DFT results

Task: estimate the PBEsol result for Hf6VCrMn8 (I4/mmm, tetragonal) (on the lattice of Ti6VCrMn8).
Answer: density of states within about 0.4 eV of the Fermi level 0.840 states/eV per atom, spin polarisation near the Fermi level -3.63 %, shear modulus (Hill average) 107.6 GPa, Young's modulus (Hill average) 291.2 GPa, elastic constant C11 470.5 GPa and elastic constant C12 284.9 GPa

Task: estimate the WC result for Pt7Al (Fm-3m, cubic) (at 6 GPa) (remark: doubtful).
Answer: density of states within about 0.2 eV of the Fermi level 1.054 states/eV per atom

Task: estimate the HSE06+D3(BJ) result for SnV3S5Te3 (P3m1, trigonal).
Answer: net moment 0.26 μB/atom

Task: estimate the HSE06 result for Ag3SO4F (P-43m, cubic) (-3.6% biaxial strain in the (001) plane).
Answer: calculated smallest direct gap 3.612 eV, hole mass (harmonic mean over directions) 1.296 m_e, energy relative to the unstrained cell 4.965 meV/atom and mean in-plane stress, positive in tension -1.604 GPa

Q: What does HSE06 give for Ba4AgAu2Bi (R-3m, rhombohedral) (on the lattice of Ca4AgAu2Bi)?
A: The calculated band gap is 0.00 eV.

Q: What does MACE-MPA-0 (machine-learned potential) give for BaGeS2O8 (R-3m, rhombohedral)?
A: The lowest optical phonon at the zone centre (negative if imaginary) is -55.73 cm⁻¹.

Task: estimate the evGW0@r²SCAN result for Bi6O8Se (R-3, rhombohedral).
Answer: calculated smallest direct gap 3.097 eV and median energy of the optical transitions 5.932 eV

Q: What does vdW-DF2 give for Hf2V3Rh (R-3m, rhombohedral) (-0.5% biaxial strain in the (0001) plane)?
A: The density of states within about 0.2 eV of the Fermi level is 0.780 states/eV per atom.

Q: What does PET-OMat-S (machine-learned potential) give for Pb3SnZn2Te6 (P3m1)?
A: The energy of formation is -0.30 eV/atom.

Q: What does r2SCAN give for LiSmS2 (R-3m, rhombohedral)?
A: The net moment is 1.25 μB/atom.

Q: What does DSH give for C4H5N3O5 (P-1, triclinic)?
A: The calculated band gap is 5.56 eV.

Q: What does LDA give for V2Sn2S7Se (P3m1, trigonal)?
A: The net moment is 0.17 μB/atom.

Q: What does SevenNet-l3i5 (machine-learned potential) give for Hf8Pt (I4/mmm, tetragonal)?
A: The volume is 21.1 Å³/atom.

Q: What does MACE-MPA-0+D3(BJ) (machine-learned potential) give for orthorhombic SiS2 (Ibam, orthorhombic) (+1% uniaxial strain along [001])?
A: The energy relative to the unstrained cell is 0.891 meV/atom and the uniaxial stress, positive in tension is 1.175 GPa.

Task: estimate the r2SCAN result for Ba3CaHf2Se8 (P-3m1).
Answer: mean electron mass 0.44 m_e

Q: What does PBEsol+SOC give for Mg4NiO5 (C2/m, monoclinic) (spins parallel)?
A: The largest spin moment on one atom is 1.519 μB and the largest orbital moment on one atom, in size is 0.131 μB.

Task: estimate the LDA result for Rh3NiAl6 (Amm2, orthorhombic).
Answer: calculated band gap 0.00 eV

Q: What does HSE06 give for Rb2Ag2HfTe4 (C2/m) (+1% biaxial strain in the (001) plane)?
A: The calculated smallest direct gap is 0.534 eV.

Task: estimate the LDA result for Ti2Co4Al3 (P-3m1).
Answer: net moment 0.00 μB/atom

Q: What does MS1 give for Mg2Pb2Zn3S7 (Cm, monoclinic) (remark: doubtful: it includes the strain energy of another functional's geometry)?
A: The energy of formation is -0.83 eV/atom.

Task: estimate the LDA result for Cs2LiFeCl6 (Fm-3m, cubic) (remark: not the ground state; doubtful).
Answer: hole mass (harmonic mean over directions) 1.115 m_e

Task: estimate the HSE12s result for Na8SF6 (R-3, rhombohedral) (on the lattice of Ag8SF6).
Answer: calculated band gap 4.14 eV

Task: estimate the HSE06+D3 result for AlInSi2O6 (P312, trigonal).
Answer: calculated smallest direct gap 2.050 eV

Task: estimate the PBEsol+DMFT result for Fe4Co3 (I4/mmm, tetragonal) (at 16 GPa).
Answer: largest lasting moment of a d shell in the paramagnet 2.043 μB and largest instantaneous moment of a d shell 2.456 μB

Task: estimate the PBEsol+DMFT result for Mg2MoN3 (C2/c, monoclinic).
Answer: largest lasting moment of a d shell in the paramagnet 0.055 μB, largest instantaneous moment of a d shell 1.672 μB and mass enhancement of the quasiparticles 1.110

Task: estimate the r²SCAN+D3(BJ) result for TiMoReS6 (Cm, monoclinic) (+3.6% uniaxial strain along [100]).
Answer: longest distance from Mo to its first shell of neighbours 2.402 Å and mean transverse strain -0.978 %

Task: estimate the PBEsol result for NiCu6Al7 (P2/m, monoclinic).
Answer: calculated band gap 0.00 eV

Q: What does HSE06 give for SrMnPb (P4/nmm, tetragonal) (remark: not the ground state)?
A: The net moment is 1.61 μB/atom.

Task: estimate the HSE06+D3(BJ) result for C30H10F6N2O4S2 (P21/c) (at 4 GPa) (remark: doubtful: the cell isn't fully relaxed).
Answer: lowest optical phonon at the zone centre (negative if imaginary) 47.24 cm⁻¹

Q: What does rVV10 give for C22I14 (C2/m)?
A: The volume is 23.7 Å³/atom.

Task: estimate the PBEsol result for NiTiO3 (R32, rhombohedral) (R32 order with 88% unlike pairs) (remark: not the ground state).
Answer: largest spin moment on one atom 1.493 μB and energy relative to the R-3 order with 25% unlike pairs 21.36 meV/atom
In experiments on NiTiO3 (R-3), the ordered moment is 2.3 μB (for Ni, neutron diffraction).

Task: estimate the SevenNet-l3i5 (machine-learned potential) result for SrGeP2O8 (C2/m) (+1.2% biaxial strain in the (001) plane).
Answer: volume 13.0 Å³/atom
Experimentally, unstrained SrGeP2O8 (C2/c) has a volume of 12.17 Å³/atom (293 K, diffraction).